Computed values

| Compound | Space group | Case | lab value | Functional | Bulk modulus [GPa] |
|---|---|---|---|---|---|
| TiRh3 | Pm-3m, no. 221 | - | - | LDA | 277 |
| CaMg2Sb2 | P-3m1, no. 164 | - | - | PET-OMAD-S (machine-learned potential) | 40 |
| LaPb3Te4 | Pm-3m, no. 221 | - | - | PET-OMAD-S (machine-learned potential) | 46 |
| sphalerite-type cadmium telluride | - | - | bulk modulus = 42 GPa (cubic ZnS type, mean cation polyhedral modulus, equals crystal's by symmetry) | PET-OMAD-S (machine-learned potential) | 41 |
| ZnSiN2 (zinc silicon nitride) | P3m1, no. 156 | ε_biax = +1% in the (0001) plane | - | PBEsol | 175 |
| CaMg2N2 | P-3m1 | - | - | PBEsol | 108 |
| HfTiC2 | P4/mmm | - | - | r²SCAN | 247 |
| ScAl3 (scandium trialuminide) | Pm-3m, no. 221 | in the unit cell of RhAl3 | unstrained ScAl3 (L12 ordered cubic, Pm-3m): bulk modulus = 91.5 GPa (298 K) | PBEsol | 174 |